Simulation summary

[WC] vacancy-ordered double perovskite Cs₂PtCl₆: cell volume per atom = 28.9 Å³/atom; vs measured: volume 29.35 Å³/atom (diffraction)